Relaxed structures from a DFT study of interstitial N in SrBi2Ta2O9 (Cmc21)

They can include metastable forms and reference structures, such as a clean host or a free molecule. Learned potentials proposed many of the starting structures, and made any amorphous part.

A periodic cell (Bi16NO72Sr8Ta16, charge -3), relaxed in r2SCAN with forces of up to 0.34 eV/Å left:
113
Lattice="0 0 -11.1166 0 11.1055 -5.5583 12.5713 -2.7764 0" pbc="T T T"
O 1.694 8.39 -15.377
O 10.454 8.362 -15.436
O 6.226 8.431 -15.192
O 0.009 6.679 -14.069
O 3.941 7.329 -14.077
Ta 10.449 4.171 -13.981
O 8.631 4.576 -14.001
Ta 2.1 6.946 -14.018
Sr 12.521 6.94 -13.912
Bi 7.54 6.809 -13.711
Bi 4.971 9.522 -13.583
O 10.487 2.697 -12.698
O 2.093 5.455 -12.732
O 1.707 2.709 -12.592
O 1.701 8.253 -12.614
O 10.51 8.265 -12.627
O 6.235 2.66 -12.472
O 10.884 5.447 -12.525
O 6.216 5.535 -12.498
O 6.284 8.27 -12.41
O 8.533 6.658 -11.723
O 8.591 1.033 -11.354
O 3.94 9.302 -11.378
O 3.957 3.783 -11.27
Sr 0.086 6.843 -11.254
O 0.064 9.978 -11.323
Sr 12.526 -1.367 -11.168
Ta 10.422 1.367 -11.182
O 12.551 1.579 -11.25
Ta 2.121 4.136 -11.217
Ta 2.054 9.698 -11.218
Bi 7.645 4.548 -10.991
Ta 10.375 6.706 -11.026
Bi 7.452 -1.261 -10.886
Bi 5.071 1.621 -10.827
Bi 5.006 7.163 -10.831
O 2.155 0.101 -9.96
O 2.122 5.627 -9.96
O 10.402 2.857 -9.896
O 10.467 8.287 -9.867
O 10.798 0.028 -9.814
O 1.696 2.832 -9.82
O 11.475 5.534 -9.822
O 1.768 8.371 -9.819
N 9.208 5.58 -9.69
O 6.289 8.432 -9.653
O 6.27 0.079 -9.617
O 6.351 2.858 -9.585
O 6.27 5.61 -9.642
O 0.017 1.131 -8.52
O 3.941 1.807 -8.534
Ta 10.403 4.344 -8.53
O 3.961 7.319 -8.531
Ta 10.425 -1.448 -8.351
O 8.595 -1.06 -8.409
Ta 2.094 1.398 -8.433
Sr 12.518 1.394 -8.428
O 0.069 6.627 -8.405
Ta 2.076 6.934 -8.425
Sr 0.085 9.783 -8.372
Bi 7.534 1.201 -8.057
Bi 5.05 3.958 -8.11
Bi 7.737 6.489 -8.142
Bi 5.033 9.461 -8.027
O 8.571 4.374 -7.698
O 2.173 -0.097 -7.2
O 2.2 5.426 -7.176
O 10.541 2.717 -7.147
O 10.947 5.583 -7.084
O 10.438 8.299 -7.097
O 10.901 -0.044 -7.048
O 1.667 2.699 -7.029
O 1.721 8.262 -7.023
O 6.24 -0.079 -6.832
O 6.279 2.669 -6.822
O 6.207 5.431 -6.816
O 6.302 8.294 -6.756
O 8.613 1.034 -5.812
O 3.94 9.356 -5.777
Ta 10.457 1.427 -5.731
O 3.934 3.708 -5.719
Ta 2.1 4.135 -5.667
Sr 12.538 4.15 -5.673
O 0.018 4.413 -5.688
O 8.653 6.494 -5.685
Ta 10.479 6.936 -5.653
O 0.012 9.99 -5.691
Sr 12.501 -1.437 -5.63
Ta 2.109 9.72 -5.645
Bi 7.572 4.303 -5.477
Bi 7.513 -1.223 -5.307
Bi 5.002 1.552 -5.257
Bi 5.054 7.068 -5.334
O 2.119 0.074 -4.393
O 2.146 5.626 -4.401
O 10.842 0.018 -4.294
O 1.677 2.821 -4.255
O 10.434 2.819 -4.34
O 10.895 5.578 -4.255
O 6.269 0.075 -4.06
O 6.295 2.811 -4.056
O 6.212 5.585 -4.115
O 8.6 -1.034 -3.014
O 3.935 1.752 -3.03
O 12.562 -1.614 -2.945
Ta 10.437 -1.364 -2.903
Ta 2.099 1.409 -2.889
Sr 12.524 1.38 -2.868
Bi 5.074 4.032 -2.611
Bi 7.498 1.231 -2.519
O 2.108 -0.088 -1.623
O 10.834 -0.05 -1.496
O 6.265 -0.084 -1.277

A periodic cell (Bi16NO72Sr8Ta16, charge -1), relaxed in r2SCAN with forces of up to 0.25 eV/Å left:
113
Lattice="0 0 -11.1166 0 11.1055 -5.5583 12.5713 -2.7764 0" pbc="T T T"
O 10.42 8.436 -15.546
O 1.689 8.374 -15.408
O 6.328 8.433 -15.144
O 12.557 3.926 -14.094
O 8.616 4.57 -14.12
O 3.942 7.327 -14.109
Ta 10.465 4.194 -14.015
Ta 2.108 6.954 -14.01
Sr 12.555 6.953 -13.996
Bi 5.048 4.003 -13.595
Bi 7.542 6.809 -13.545
Bi 5.039 9.625 -13.545
O 10.432 2.681 -12.784
O 10.495 8.238 -12.771
O 2.108 5.473 -12.747
O 1.662 2.734 -12.628
O 10.859 5.49 -12.611
O 1.677 8.266 -12.61
O 6.36 2.766 -12.397
O 6.248 5.505 -12.347
O 6.317 8.268 -12.334
O 8.608 1.036 -11.35
O 8.6 6.603 -11.387
O 3.928 9.454 -11.409
O 12.547 1.667 -11.315
O 3.935 3.773 -11.335
Sr 12.569 -1.387 -11.209
Ta 10.457 1.401 -11.238
Ta 2.083 4.145 -11.226
Sr 12.555 4.184 -11.186
Ta 10.456 6.949 -11.225
O 12.498 7.114 -11.163
Ta 2.077 9.719 -11.245
Bi 7.545 -1.174 -10.774
Bi 5.01 1.632 -10.79
Bi 7.554 4.364 -10.826
Bi 5.078 7.126 -10.79
O 10.428 2.886 -9.984
O 2.107 5.631 -9.959
O 10.39 8.449 -9.993
O 2.116 0.049 -9.911
O 1.645 2.84 -9.862
O 10.837 0.087 -9.843
O 10.764 5.613 -9.82
O 1.717 8.375 -9.841
O 6.263 0.133 -9.565
O 6.337 2.938 -9.628
O 6.331 5.714 -9.612
O 6.303 8.463 -9.573
N 3.945 2.058 -8.748
O 12.542 -1.595 -8.606
Ta 10.477 -1.356 -8.457
O 8.624 -0.978 -8.54
O 12.555 3.947 -8.534
O 8.588 4.537 -8.474
Ta 2.117 6.966 -8.462
O 3.958 7.321 -8.538
Ta 2.073 1.387 -8.423
Sr 12.562 1.414 -8.437
Ta 10.439 4.187 -8.441
Sr 12.569 6.935 -8.437
Bi 7.561 1.238 -8.004
Bi 5.003 4.04 -8.036
Bi 7.572 6.766 -7.959
Bi 5.068 9.583 -8.02
O 3.94 0.967 -7.769
O 10.456 2.662 -7.22
O 2.095 5.476 -7.19
O 10.434 8.225 -7.221
O 1.746 -0.105 -7.106
O 1.632 2.72 -7.055
O 1.701 8.286 -7.059
O 10.883 -0.067 -7.047
O 10.868 5.487 -7.046
O 6.328 -0.081 -6.779
O 6.267 2.69 -6.847
O 6.315 8.273 -6.797
O 6.296 5.52 -6.737
O 8.624 1.027 -5.778
O 3.926 3.756 -5.848
O 8.625 6.567 -5.763
O 3.956 9.36 -5.761
Ta 10.474 1.388 -5.674
O 12.565 1.656 -5.739
Ta 2.083 4.151 -5.689
Sr 0.004 6.945 -5.65
Ta 10.476 6.947 -5.673
O 12.554 7.197 -5.733
Ta 2.116 9.709 -5.67
Sr 12.564 -1.429 -5.64
Bi 5.037 1.556 -5.3
Bi 7.579 -1.195 -5.208
Bi 7.55 4.371 -5.209
Bi 5.057 7.144 -5.226
O 2.106 0.063 -4.368
O 10.444 2.883 -4.433
O 2.118 5.617 -4.401
O 10.873 0.074 -4.277
O 1.695 2.824 -4.287
O 10.863 5.621 -4.283
O 6.288 2.89 -4.053
O 6.288 0.101 -4.021
O 6.263 5.65 -3.992
O 12.546 -1.642 -2.98
O 8.627 -0.969 -2.995
O 3.942 1.786 -2.951
Ta 10.474 -1.363 -2.891
Ta 2.11 1.41 -2.894
Sr -0.001 4.189 -2.87
Bi 7.56 1.239 -2.466
O 2.088 -0.053 -1.591
O 10.868 -0.061 -1.49
O 6.32 -0.092 -1.275

A periodic cell (Bi16NO72Sr8Ta16, charge +1, atomic moments summing to 1.5 μB), relaxed in r2SCAN with forces of up to 0.89 eV/Å left:
113
Lattice="0 0 -11.1166 0 11.1055 -5.5583 12.5713 -2.7764 0" pbc="T T T"
O 10.465 8.4 -15.497
O 1.709 8.371 -15.387
O 6.278 8.376 -15.151
O 8.593 4.507 -14.182
O 3.948 7.311 -14.108
O 12.542 3.988 -13.981
Ta 10.433 4.178 -14.005
Ta 2.111 6.966 -13.984
Sr 0.024 9.729 -14.027
Bi 7.421 6.806 -13.751
Bi 5.013 9.547 -13.579
Bi 5.026 3.968 -13.496
O 10.423 2.698 -12.723
O 2.115 5.476 -12.722
O 10.589 8.262 -12.726
O 1.707 2.725 -12.597
O 10.693 5.524 -12.55
O 1.732 8.302 -12.587
O 6.24 8.209 -12.427
O 6.292 2.66 -12.29
O 6.352 5.464 -12.332
O 8.462 7.338 -11.421
O 8.62 0.983 -11.301
O 3.965 3.773 -11.317
O 0.001 4.402 -11.283
O 4.024 9.352 -11.276
O 0.022 9.959 -11.279
Sr 0.008 1.383 -11.188
Ta 10.472 1.384 -11.214
Ta 2.115 4.149 -11.212
Sr 0.029 6.905 -11.203
Ta 10.722 6.979 -11.208
Ta 2.208 9.699 -11.201
Bi 7.547 -1.215 -10.783
Bi 5.049 7.067 -10.778
Bi 4.984 1.49 -10.73
Bi 7.457 4.167 -10.736
N 8.592 6.457 -10.5
O 2.124 5.632 -9.95
O 2.136 0.061 -9.935
O 10.47 2.858 -9.945
O 10.541 8.418 -9.936
O 10.871 0.049 -9.823
O 1.73 2.828 -9.824
O 10.977 5.596 -9.812
O 1.711 8.393 -9.832
O 6.261 0.038 -9.553
O 6.327 8.373 -9.585
O 6.265 2.788 -9.522
O 6.216 5.548 -9.542
O 3.962 1.725 -8.554
O 3.965 7.327 -8.551
O 8.622 -1.05 -8.513
O 0.033 1.16 -8.531
O 8.63 4.501 -8.508
O 0.035 6.681 -8.48
Ta 10.475 -1.367 -8.444
Ta 2.099 1.393 -8.427
Sr 0.013 4.17 -8.416
Ta 10.486 4.182 -8.436
Ta 2.112 6.95 -8.436
Sr 0.041 9.733 -8.356
Bi 7.525 1.192 -7.954
Bi 7.512 6.695 -7.962
Bi 5.035 9.509 -8.011
Bi 4.978 3.959 -7.946
O 10.485 2.7 -7.163
O 2.176 5.469 -7.165
O 10.461 8.256 -7.163
O 2.115 -0.086 -7.147
O 10.878 -0.051 -7.048
O 1.736 2.724 -7.042
O 10.875 5.504 -7.041
O 1.723 8.267 -7.04
O 6.239 -0.098 -6.781
O 6.283 2.667 -6.759
O 6.213 5.434 -6.761
O 6.287 8.219 -6.788
O 8.625 1.02 -5.757
O 3.967 9.326 -5.76
Ta 10.48 1.377 -5.665
O 3.958 3.781 -5.723
O 0.019 4.394 -5.748
O 8.61 6.552 -5.741
Ta 10.455 6.928 -5.657
Ta 2.116 9.703 -5.658
O 0.012 9.954 -5.715
Sr 0.037 1.431 -5.63
Ta 2.106 4.166 -5.648
Sr 12.569 4.16 -5.63
Bi 4.975 7.113 -5.279
Bi 7.526 -1.179 -5.202
Bi 5.002 1.57 -5.165
Bi 7.514 4.285 -5.215
O 2.135 0.077 -4.384
O 10.5 2.85 -4.377
O 2.064 5.634 -4.367
O 10.892 0.058 -4.269
O 1.71 2.831 -4.261
O 10.868 5.61 -4.255
O 6.253 0.085 -3.975
O 6.295 2.854 -3.972
O 6.209 5.627 -4.043
O 8.635 -1.005 -3.002
O 3.957 1.794 -2.956
Ta 10.487 -1.358 -2.868
O 0.02 1.152 -2.935
Ta 2.102 1.411 -2.869
Sr 0.007 4.204 -2.852
Bi 7.54 1.191 -2.411
O 2.128 -0.083 -1.606
O 10.881 -0.044 -1.486
O 6.276 -0.117 -1.214

A periodic cell (Bi16NO72Sr8Ta16, charge +3), relaxed in r2SCAN with forces of up to 0.23 eV/Å left:
113
Lattice="0 0 -11.1166 0 11.1055 -5.5583 12.5713 -2.7764 0" pbc="T T T"
O 10.532 8.402 -15.499
O 1.697 8.345 -15.408
O 6.256 8.427 -15.103
O 12.568 3.887 -14.089
O 3.966 7.289 -14.077
Ta 10.573 4.156 -14.048
O 8.642 4.513 -13.977
Ta 2.127 6.948 -13.998
Sr 0.015 9.743 -13.991
Bi 7.496 6.916 -13.67
Bi 4.996 4.045 -13.572
Bi 5.029 9.636 -13.616
O 10.443 2.695 -12.733
O 2.084 5.48 -12.705
O 10.505 8.234 -12.729
O 1.698 2.727 -12.617
O 10.937 5.466 -12.617
O 1.684 8.267 -12.625
O 6.314 2.711 -12.399
O 6.382 5.419 -12.427
O 6.273 8.281 -12.382
Bi 8.026 4.128 -11.82
O 8.66 6.429 -11.492
O 8.599 0.999 -11.358
O 12.533 1.598 -11.265
O 3.958 3.796 -11.302
Ta 10.465 6.902 -11.253
Ta 10.464 1.344 -11.227
Sr 0.009 1.377 -11.197
Ta 2.11 4.141 -11.216
Sr 0.024 6.892 -11.243
O 3.928 9.192 -11.244
Ta 2.055 9.683 -11.209
O 0.009 9.917 -11.244
Bi 5 7.317 -10.825
Bi 7.537 -1.166 -10.74
Bi 5.058 1.684 -10.745
O 10.351 2.855 -9.959
O 10.41 8.369 -9.962
O 2.09 0.027 -9.913
O 2.057 5.602 -9.917
O 10.832 0.036 -9.823
O 1.725 2.789 -9.847
O 10.794 5.562 -9.823
O 1.661 8.312 -9.824
O 6.229 0.057 -9.534
N 7.646 4.762 -9.48
O 6.3 8.433 -9.539
O 6.318 2.777 -9.422
O 6.714 5.583 -9.352
O 8.592 -1.101 -8.54
O 0.019 1.17 -8.481
O 3.937 1.834 -8.454
O 12.494 3.865 -8.461
Ta 10.637 4.113 -8.455
O 8.414 4.657 -8.451
O 4.007 7.289 -8.547
Ta 10.439 -1.38 -8.434
Ta 2.082 1.382 -8.427
Sr 0.023 4.087 -8.428
Ta 2.198 6.949 -8.447
Sr 12.565 6.955 -8.432
Bi 7.464 1.282 -8.03
Bi 5.008 9.638 -7.978
Bi 4.925 3.906 -7.882
Bi 7.632 7.06 -7.628
O 10.315 2.677 -7.196
O 2.107 5.473 -7.172
O 10.399 8.222 -7.192
O 2.146 -0.108 -7.139
O 10.732 5.465 -7.057
O 1.697 8.257 -7.078
O 10.829 -0.058 -7.047
O 1.683 2.707 -7.048
O 6.223 -0.054 -6.789
O 6.316 2.744 -6.708
O 6.269 5.568 -6.703
O 6.243 8.356 -6.685
O 12.561 1.633 -5.763
O 3.923 3.761 -5.818
O 12.538 7.14 -5.775
O 3.943 9.353 -5.771
Sr 12.545 -1.411 -5.652
Ta 10.412 1.356 -5.67
Ta 2.042 4.146 -5.664
Ta 10.506 6.953 -5.654
Ta 2.11 9.695 -5.671
O 8.579 0.986 -5.644
O 8.586 6.708 -5.643
Sr 0.026 6.927 -5.644
Bi 7.541 -1.172 -5.243
Bi 4.981 1.572 -5.165
Bi 7.461 4.339 -5.215
Bi 4.961 7.101 -5.182
O 2.12 0.024 -4.36
O 10.469 2.848 -4.413
O 2.119 5.597 -4.373
O 10.864 0.035 -4.284
O 1.685 2.796 -4.287
O 10.852 5.591 -4.283
O 6.232 0.072 -4.002
O 6.244 2.91 -4.001
O 6.223 5.663 -3.981
O 12.542 -1.646 -2.955
O 8.596 -1.008 -2.994
O 3.942 1.756 -2.994
Ta 10.469 -1.387 -2.909
Ta 2.095 1.397 -2.88
Sr 12.569 1.36 -2.862
Bi 7.576 1.107 -2.499
O 2.085 -0.075 -1.594
O 10.844 -0.08 -1.497
O 6.264 -0.063 -1.241

A periodic cell (Bi16NO72Sr8Ta16, charge +5), relaxed in r2SCAN with forces of up to 0.49 eV/Å left:
113
Lattice="0 0 -11.1166 0 11.1055 -5.5583 12.5713 -2.7764 0" pbc="T T T"
O 10.472 8.399 -15.491
O 1.712 8.36 -15.406
O 6.22 8.544 -15.1
O 12.551 3.917 -14.097
O 3.962 7.366 -14.054
Ta 10.578 4.166 -14.034
Ta 2.126 6.969 -13.987
Sr 0.001 9.757 -14
O 8.606 4.483 -13.922
Bi 7.442 7.007 -13.765
Bi 4.94 4.007 -13.548
Bi 4.926 9.625 -13.53
O 10.459 2.716 -12.711
O 2.084 5.485 -12.721
O 10.525 8.249 -12.721
O 1.672 2.721 -12.614
O 10.906 5.478 -12.603
O 1.655 8.274 -12.624
O 6.326 5.486 -12.512
O 6.228 8.27 -12.395
O 6.309 2.705 -12.344
Bi 8.005 4.335 -11.862
O 8.622 6.522 -11.527
O 8.616 0.982 -11.438
O 3.955 3.761 -11.395
O 12.542 1.606 -11.254
O 3.924 9.168 -11.316
Sr 0.005 1.378 -11.183
Ta 10.472 1.362 -11.227
Ta 2.119 4.14 -11.22
Sr 0.019 6.902 -11.238
Ta 10.445 6.924 -11.243
Ta 2.028 9.697 -11.207
O 0.004 9.912 -11.209
Bi 4.99 1.396 -11.084
Bi 4.959 7.272 -10.88
Bi 7.573 -1.07 -10.715
O 10.384 8.378 -9.959
O 2.093 0.048 -9.924
O 10.348 2.836 -9.929
O 2.103 5.613 -9.933
O 10.811 0.036 -9.833
O 1.747 2.803 -9.84
O 10.72 5.551 -9.817
O 1.691 8.324 -9.819
O 6.293 0.333 -9.64
O 6.296 8.345 -9.566
O 6.836 5.289 -9.506
O 7.014 3.121 -9.445
N 7.413 4.248 -9.072
O 8.584 -1.02 -8.507
O -0.001 1.194 -8.499
O 3.978 1.83 -8.474
O 12.521 3.876 -8.479
O 4.023 7.305 -8.536
Ta 10.481 -1.375 -8.432
Ta 2.139 1.403 -8.435
Sr 0.029 4.078 -8.444
Ta 10.671 4.102 -8.447
Ta 2.214 6.949 -8.447
Sr 12.552 6.948 -8.421
O 8.385 4.371 -8.272
Bi 4.985 9.572 -8.025
Bi 7.614 1.107 -7.823
Bi 4.72 3.941 -7.715
Bi 7.602 7.034 -7.705
O 2.131 -0.107 -7.15
O 10.397 2.664 -7.17
O 2.163 5.447 -7.191
O 10.415 8.229 -7.192
O 10.737 5.463 -7.061
O 1.712 8.246 -7.066
O 10.838 -0.048 -7.042
O 1.717 2.714 -7.045
O 6.258 2.731 -6.753
O 6.22 5.545 -6.812
O 6.23 -0.118 -6.731
O 6.278 8.376 -6.724
O 3.924 3.791 -5.756
O 3.951 9.445 -5.805
Sr 12.555 -1.415 -5.659
O 8.584 0.965 -5.68
Ta 10.437 1.361 -5.651
O 0.005 4.42 -5.747
O 8.558 6.702 -5.725
Ta 10.467 6.956 -5.661
O 12.523 7.127 -5.745
Ta 2.087 9.705 -5.667
Ta 1.989 4.169 -5.633
Sr 0.007 6.966 -5.631
Bi 7.405 4.355 -5.255
Bi 7.565 -1.277 -5.165
Bi 4.948 7.205 -5.2
Bi 5.017 1.522 -5.14
O 2.16 0.038 -4.371
O 10.452 2.834 -4.386
O 2.112 5.629 -4.378
O 10.878 0.038 -4.283
O 1.706 2.808 -4.272
O 10.787 5.59 -4.28
O 6.212 5.742 -4.069
O 6.255 0.026 -3.985
O 6.254 2.89 -3.993
O 12.545 -1.657 -2.986
O 8.593 -0.998 -2.985
Ta 10.487 -1.379 -2.894
Ta 2.082 1.396 -2.87
O 3.954 1.736 -2.886
Sr 12.567 1.375 -2.831
Bi 7.611 1.148 -2.523
O 2.044 -0.078 -1.6
O 10.868 -0.074 -1.503
O 6.2 -0.015 -1.256

A periodic cell (Bi16NO72Sr8Ta16, charge -2, atomic moments summing to 0.8 μB), relaxed in r2SCAN with forces of up to 0.28 eV/Å left:
113
Lattice="0 0 -11.1166 0 11.1055 -5.5583 12.5713 -2.7764 0" pbc="T T T"
O 10.451 8.369 -15.453
O 1.693 8.383 -15.385
O 6.224 8.439 -15.193
O 0.004 6.677 -14.073
O 3.939 7.327 -14.082
Ta 10.446 4.171 -13.987
O 8.624 4.575 -14.002
Ta 2.097 6.944 -14.018
Sr 12.534 6.942 -13.939
Bi 7.543 6.81 -13.706
Bi 4.971 9.519 -13.58
O 10.477 2.707 -12.687
O 2.09 5.46 -12.729
O 10.5 8.264 -12.658
O 1.718 2.711 -12.597
O 10.882 5.463 -12.552
O 1.687 8.257 -12.62
O 6.244 5.502 -12.485
O 6.273 2.689 -12.443
O 6.277 8.254 -12.41
O 8.535 6.678 -11.712
O 3.923 9.279 -11.352
O 8.594 1.02 -11.346
O 12.547 1.58 -11.262
O 3.96 3.793 -11.262
Sr 0.057 6.846 -11.258
O 0.028 9.977 -11.33
Sr 12.539 -1.364 -11.18
Ta 10.429 1.373 -11.184
Ta 2.122 4.138 -11.218
Ta 2.05 9.692 -11.225
Ta 10.387 6.791 -11.114
Bi 7.619 4.491 -11.021
Bi 7.475 -1.238 -10.858
Bi 5.068 1.623 -10.822
Bi 5.029 7.154 -10.811
O 2.163 0.088 -9.955
O 2.093 5.624 -9.956
O 10.396 2.842 -9.883
O 10.467 8.331 -9.904
O 10.815 0.026 -9.817
O 1.694 2.826 -9.826
O 11.37 5.543 -9.834
O 1.711 8.366 -9.827
N 9.366 5.606 -9.686
O 6.269 0.091 -9.606
O 6.36 2.876 -9.605
O 6.37 5.626 -9.639
O 6.296 8.435 -9.636
O 3.94 7.315 -8.556
O 8.598 -1.049 -8.453
O 0.02 1.132 -8.524
O 3.947 1.82 -8.544
Ta 10.398 4.289 -8.464
Ta 10.435 -1.425 -8.381
Ta 2.096 1.399 -8.44
Sr 12.527 1.393 -8.423
O 0.026 6.636 -8.411
Ta 2.062 6.94 -8.433
Sr 0.063 9.78 -8.376
Bi 5.052 3.948 -8.106
Bi 7.539 1.196 -8.043
Bi 7.715 6.546 -8.028
Bi 5.039 9.47 -8.026
O 8.56 4.373 -7.723
O 2.165 -0.093 -7.19
O 2.167 5.438 -7.175
O 10.524 2.699 -7.136
O 10.953 5.563 -7.064
O 10.439 8.275 -7.126
O 10.89 -0.052 -7.048
O 1.674 2.702 -7.038
O 1.708 8.267 -7.033
O 6.245 -0.087 -6.823
O 6.28 2.673 -6.817
O 6.217 5.444 -6.807
O 6.316 8.255 -6.781
O 8.612 1.017 -5.794
O 3.945 9.339 -5.783
Ta 10.459 1.406 -5.707
O 3.94 3.719 -5.742
Ta 2.103 4.135 -5.671
Sr 12.552 4.139 -5.661
O 0.014 4.401 -5.688
O 8.648 6.505 -5.723
Ta 10.49 6.934 -5.654
Ta 2.114 9.714 -5.652
O 0.009 9.994 -5.693
Sr 12.518 -1.425 -5.634
Bi 7.559 4.288 -5.442
Bi 7.525 -1.22 -5.289
Bi 5.034 7.077 -5.316
Bi 4.997 1.546 -5.25
O 2.103 0.063 -4.391
O 2.142 5.621 -4.399
O 10.852 0.022 -4.287
O 1.689 2.817 -4.262
O 10.428 2.814 -4.339
O 10.882 5.579 -4.261
O 6.293 2.81 -4.053
O 6.209 5.583 -4.104
O 6.268 0.073 -4.05
O 8.601 -1.022 -3.009
O 3.944 1.745 -3.026
O 12.565 -1.613 -2.937
Ta 10.442 -1.365 -2.898
Ta 2.102 1.405 -2.891
Sr 12.536 1.376 -2.865
Bi 5.072 4.021 -2.601
Bi 7.517 1.214 -2.508
O 2.107 -0.088 -1.621
O 10.831 -0.052 -1.494
O 6.265 -0.086 -1.269

A periodic cell (Bi16NO72Sr8Ta16, atomic moments summing to 0.8 μB), relaxed in r2SCAN with forces of up to 0.58 eV/Å left:
113
Lattice="0 0 -11.1166 0 11.1055 -5.5583 12.5713 -2.7764 0" pbc="T T T"
O 10.42 8.427 -15.538
O 1.691 8.372 -15.412
O 6.317 8.443 -15.13
O 12.549 3.931 -14.097
O 8.609 4.567 -14.131
O 3.941 7.333 -14.115
Ta 10.464 4.186 -14.013
Sr 12.539 6.929 -13.995
Ta 2.101 6.957 -14.006
Bi 5.048 4.031 -13.583
Bi 7.547 6.806 -13.536
Bi 5.048 9.591 -13.537
O 10.419 2.684 -12.78
O 10.49 8.239 -12.767
O 2.101 5.476 -12.746
O 1.664 2.736 -12.64
O 10.844 5.492 -12.615
O 1.667 8.264 -12.613
O 6.357 2.749 -12.393
O 6.263 5.498 -12.34
O 6.309 8.261 -12.335
O 8.608 1.023 -11.363
O 8.591 6.603 -11.362
O 3.925 9.417 -11.402
O 12.538 1.665 -11.32
O 3.934 3.771 -11.349
Sr 12.552 -1.389 -11.239
Ta 10.461 1.397 -11.238
Ta 2.085 4.141 -11.23
Sr 12.551 4.178 -11.19
Ta 10.457 6.95 -11.222
O 12.497 7.119 -11.164
Ta 2.074 9.712 -11.24
Bi 5.124 1.642 -10.876
Bi 7.545 -1.174 -10.769
Bi 7.593 4.399 -10.788
Bi 5.059 7.132 -10.776
O 10.42 2.877 -9.978
O 2.106 5.616 -9.952
O 10.383 8.445 -9.985
O 2.147 0.049 -9.916
O 1.613 2.827 -9.879
O 10.829 0.073 -9.844
O 10.77 5.606 -9.828
O 1.716 8.365 -9.847
O 6.277 0.143 -9.569
O 6.367 2.937 -9.618
O 6.31 5.697 -9.577
O 6.296 8.455 -9.569
N 3.916 2.039 -8.748
O 12.541 -1.615 -8.609
Ta 10.448 -1.36 -8.459
O 8.602 -1.001 -8.532
O 12.55 3.946 -8.538
O 8.59 4.556 -8.503
Ta 2.109 6.96 -8.461
O 3.956 7.318 -8.533
Ta 1.976 1.368 -8.438
Sr 12.554 1.424 -8.44
Ta 10.442 4.188 -8.442
Sr 12.566 6.936 -8.441
Bi 7.57 1.239 -7.984
Bi 5.121 4.113 -8.029
Bi 7.587 6.811 -7.959
Bi 5.045 9.57 -8.005
O 3.935 1.042 -7.817
O 10.446 2.667 -7.215
O 2.085 5.479 -7.185
O 10.442 8.231 -7.214
O 1.759 -0.118 -7.121
O 10.885 -0.072 -7.061
O 1.665 2.72 -7.075
O 1.694 8.285 -7.066
O 10.867 5.49 -7.049
O 6.319 -0.083 -6.776
O 6.29 2.696 -6.834
O 6.304 5.521 -6.77
O 6.317 8.284 -6.788
O 8.626 1.008 -5.781
O 3.944 3.787 -5.83
O 8.616 6.577 -5.783
O 3.952 9.339 -5.779
Ta 10.479 1.385 -5.676
O 12.563 1.639 -5.742
Ta 2.104 4.157 -5.685
Sr 0.002 6.937 -5.654
Ta 10.474 6.944 -5.674
O 12.56 7.197 -5.725
Ta 2.107 9.704 -5.677
Sr 12.562 -1.423 -5.63
Bi 7.567 -1.196 -5.208
Bi 5.055 1.582 -5.245
Bi 7.571 4.382 -5.181
Bi 5.038 7.158 -5.202
O 2.109 0.059 -4.375
O 10.437 2.872 -4.429
O 2.112 5.616 -4.397
O 10.864 0.064 -4.282
O 1.702 2.815 -4.303
O 10.848 5.612 -4.292
O 6.29 0.106 -4.012
O 6.307 2.9 -4.03
O 6.268 5.662 -3.996
O 12.547 -1.64 -2.98
O 8.615 -0.969 -2.971
O 3.95 1.787 -2.962
Ta 10.471 -1.362 -2.893
Ta 2.113 1.411 -2.897
Sr 0 4.185 -2.878
Bi 7.588 1.214 -2.463
O 2.096 -0.056 -1.597
O 10.867 -0.055 -1.499
O 6.282 -0.052 -1.247
